Q: What does optB88-vdW give for a neutral vacant barium site (5-fold site) in Ba2OFAt (space group C2/m) (30-atom cell)?
A: The calculated widest band gap in the vicinity of the Fermi level is 3.097 eV and the calculated E_gap (HOMO-LUMO) is 0.000 eV.

Task: estimate the HSE result for a neutral native fluorine interstitial in AgF (space group P6_3/mmc) (36-atom cell) (remark: doubtful: the run may have ended in a false, metastable or unconverged electronic or spin state).
Answer: calculated widest band gap in the vicinity of the Fermi level 1.494 eV
When undoped AgF (Fm-3m) is measured, the band gap is 2.8 eV (4.8 K).

Q: What does GGA-PBEsol give for a neutral Al vacancy (site 3 of 4) in In2Al2N3As (space group Pm) (32-atom cell, from the pure elements)?
A: The energy of formation is 5.28 eV.

Q: What does r2SCAN+SOC give for La substituting for Ca in Ca2RuIr3Si4 (space group P-4m2) (1 in 8)?
A: The electronic DOS in a window of about ±0.4 eV centered on the Fermi energy is 0.430 states/eV per atom.

Q: What does HSE12 give for the (100) surface plane of Hf2Rh2Au (space group P4/mbm) (11.0 Å film) (remark: doubtful: it includes the strain energy of another functional's geometry)?
A: The surface energy is 1.88 J/m2.

Task: estimate the r2SCAN+rVV10 result for V2WMo2 (space group R-3m).
Answer: electronic DOS in a window of about ±0.2 eV centered on the Fermi energy 0.553 states/eV per atom

Task: estimate the HSE06+D3 result for a sheet of ScSbSe2Te (space group Cm) (2 layers).
Answer: cleaving energy 0.30 J/m2

Q: What does r2SCAN+SOC give for a neutral vacant lead site in Zr5Pb3 (space group P6_3/mcm) (32-atom cell)?
A: The electronic DOS in a window of about ±0.4 eV centered on the Fermi energy is 0.738 states/eV per atom.